Crystal & Symmetry & observed & Method & Result \\
\hline
Mn$_{2}$NaSSb & P4mm & - & r2SCAN & maximum local magnetic moment 3.98 Bohr magnetons; magnetic polarization J 0.00 T; energy advantage of parallel spin alignment over the best alternative arrangement -400 meV per magnetic atom \\
As$_{2}$Ga$_{2}$Te$_{5}$ & P$\bar{3}$m1 & - & r2SCAN, of the electrons alone, at long wavelengths & birefringence Δn 1.861; refractive index 5.000 \\
RbScSe$_{2}$ (rubidium scandium selenide) & R$\bar{3}$m & - & HSE06 & calculated E$_{g}$ 2.29 eV \\
SbTeY & P4/nmm & - & PBEsol & intrinsic (phonon-limited) resistivity along the easy transport direction at 300 K 17.76 uOhm cm; ratio of the resistivity along the least conductive direction to that along the most conductive 11.96; phonon contribution to the electrical resistivity at 77 K (Ziman formula) 4.78 uOhm cm; phonon-limited TCR at 300 K 0.35 % per K; electron momentum relaxation time at 300 K (Drude model) 11.4 fs; unscreened plasma energy ħω_p calculated with the PBEsol functional 4.10 eV \\
Rb$_{2}$Hg$_{3}$Sn$_{2}$F$_{12}$ (rubidium mercury tin fluoride) & R$\bar{3}$ & - & r2SCAN+rVV10 & enthalpy of formation -2.44 eV atom⁻¹ \\
Ti2CF2 & P-3m1 & - & r2SCAN+rVV10, for the best-conducting or the mean polarisation & first plasmon energy E$_{p}$ (best-conducting or mean polarisation) 7.81 eV \\
CaPd$_{4}$In$_{3}$ intermetallic & Im$\bar{3}$m & - & PBE & enthalpy of formation -0.57 eV atom⁻¹ \\
CsScW2O8 & P-3m1 & - & r2SCAN & volume per atom 20.0 Å³ per atom \\
MoSi2-type Ti2Zn & I4/mmm & - & PBEsol & electron-phonon resistivity at 300 K 46.3 uOhm cm \\
MgCdGa intermetallic & F$\bar{4}$3m & - & PBEsol & calculated E$_{g}$ 0.00 eV \\
FHYb & P$\bar{6}$2m & - & r2SCAN & calculated direct band gap 0.84 eV \\
AlN$_{5}$SiTh$_{2}$ & Ima2 & - & a fit to the RPA's screening (on r2SCAN's bands) & range-separation parameter μ 1.44 Å⁻¹ \\
PbLa$_{4}$I$_{5}$ (lead lanthanum iodide) & C2/m & - & PET-MAD, Reuss's bound at 300 K, on a structure that the potential relaxed and DFT didn't & Reuss bulk modulus at 300 K from a machine-learning interatomic potential 21.6 GPa \\
RaAcAu3Pb & P3m1 & - & isotropic Eliashberg theory in PBEsol & isotropic Migdal–Eliashberg critical temperature 0.2 K \\
ZrTi$_{2}$S$_{6}$ (zirconium titanium sulfide) & C2/m & - & derived from perturbation theory for the dielectric response (r2SCAN) & maximum principal refractive index n$_{max}$ 3.88; largest principal Born effective charge of Zr 8.55 e \\
ScZr intermetallic & C2/m & - & r2SCAN & volume per atom 23.9 Å³ per atom \\
MgIn$_{3}$ intermetallic & Pm$\bar{3}$m & - & r2SCAN & mass per unit volume 6.30 g/cm3; cohesive energy E$_{c}$ 2.30 eV atom⁻¹; total DOS at the Fermi energy 0.32 per eV per atom \\
CsTlSe (cesium thallium selenide) & P3m1 & - & r2SCAN+rVV10 & volume per atom 39.2 Å³ per atom \\
MnCoGa$_{2}$ intermetallic & I4/mmm & MnCoGa2 (Fm-3m): volume 12.47 Å³/atom (diffraction) & r2SCAN & volume per atom 13.2 Å³ per atom \\
BiBr (bismuth monobromide) & C2/m & - & r2SCAN+rVV10 & magnetic moment 0.00 μ_B/atom \\
Sr2Cd3O5 & R3m & - & r2SCAN with independent particles and r2SCAN's gap & IPA optical dielectric constant 4.63; variation of the optical absorption onset with polarisation 0.21 eV \\
CaO$_{6}$SnTe & P312 & - & r2SCAN & mass per unit volume 5.25 g/cm3; formation energy with respect to competing phases -16 meV per atom; cohesive energy E$_{c}$ 4.69 eV atom⁻¹ \\
Sr$_{2}$ZnP$_{2}$ (strontium zinc phosphide) & Pmmn & - & a calculation of effective masses (r2SCAN on HSE06's structure, without spin-orbit coupling) & ⟨m$_{h}$*⟩ 0.39 mₑ; conduction-band density of states effective mass 0.47 mₑ; minimum directional electron effective mass 0.13 mₑ; heaviest principal electron mass 0.92 mₑ; interband spacing to the next-higher band at the electron band edge 0.74 eV; DOS effective mass m$_{d}$* for holes 0.70 mₑ \\
H$_{3}$LiN$_{4}$W$_{2}$ & R3m & - & HSE06 & calculated E$_{g}$ 1.61 eV \\